SnMgY<sub>2</sub>O<sub>6</sub> (#14) by an optimally tuned hybrid with spin-orbit coupling -> calculated E<sub>gap</sub> 6.81 eV
Tc<sub>2</sub>Y<sub>2</sub>O<sub>7</sub> (#227) by HSE06 hybrid DFT -> calculated E<sub>gap</sub> 2.86 eV
LiBe2AlP2Se (P63) by HSE06 hybrid DFT -> calculated E<sub>gap</sub> 2.62 eV
B<sub>4</sub>O<sub>5</sub>S (#1) by HSE06 hybrid DFT -> calculated E<sub>gap</sub> 5.57 eV
SnCl<sub>2</sub> (stannous chloride) (#225) by HSE06 hybrid DFT -> calculated E<sub>gap</sub> 3.56 eV [experiment: SnCl2 (Pnma): band gap = 3.9 eV]
AlGeSe (#166) by HSE06 hybrid DFT -> calculated E<sub>gap</sub> 1.30 eV
CrCl<sub>2</sub> (chromium(II) chloride) (#14) by HSE06 hybrid DFT -> calculated E<sub>gap</sub> 2.21 eV
monoclinic chromium(II) sulfide by HSE06 hybrid DFT -> calculated E<sub>gap</sub> 1.68 eV
Dy2MoO5 (P2/m) by r2SCAN meta-GGA (remark: 4f levels left out) -> calculated E<sub>gap</sub> 0.68 eV
Cu<sub>2</sub>BaS<sub>2</sub> (#141) by HSE06 hybrid DFT -> calculated E<sub>gap</sub> 2.71 eV [experiment: Cu2BaS2 (phase not stated): band gap = 2.3 eV]
Nb<sub>2</sub>Te<sub>5</sub> (#63) by r²SCAN+rVV10 -> calculated E<sub>gap</sub> 0.00 eV
NaTiHF<sub>6</sub> (#2) by HSE06 hybrid DFT -> calculated E<sub>gap</sub> 6.65 eV
Ti<sub>4</sub>RhN<sub>3</sub> (#194) by DFT (PBEsol) -> calculated E<sub>gap</sub> 0.00 eV
IrMgLiH<sub>6</sub> (#215) by HSE06 hybrid DFT -> calculated E<sub>gap</sub> 4.57 eV
Sn<sub>3</sub>Ta<sub>2</sub>Hf (#19) by r2SCAN meta-GGA -> calculated E<sub>gap</sub> 0.00 eV
SiB<sub>24</sub>C (#118) by HSE06 hybrid DFT -> calculated E<sub>gap</sub> 1.98 eV
CuFeO2 (I-42d) by r²SCAN+U -> calculated E<sub>gap</sub> 0.97 eV [experiment: CuFeO2 (R-3m): band gap = 1.15 eV (optical)]
Sr<sub>5</sub>GeAs<sub>2</sub> (#62) by HSE06 hybrid DFT -> calculated E<sub>gap</sub> 0.63 eV
chalcopyrite MgGeSb<sub>2</sub> by HSE06 hybrid DFT -> calculated E<sub>gap</sub> 0.93 eV
Pb3S (P63/mcm) by r²SCAN+rVV10 -> calculated E<sub>gap</sub> 0.00 eV
La7Be3B39 (R3) by r2SCAN meta-GGA -> calculated E<sub>gap</sub> 0.00 eV
HgCsSI (#11) by HSE06 hybrid DFT -> calculated E<sub>gap</sub> 1.93 eV
Bi<sub>3</sub>Ag<sub>3</sub>NiSc (#139) by r²SCAN+rVV10 -> calculated E<sub>gap</sub> 0.00 eV
In<sub>2</sub>Ge<sub>2</sub>Te<sub>5</sub> (#149) by r²SCAN+rVV10 -> calculated E<sub>gap</sub> 0.00 eV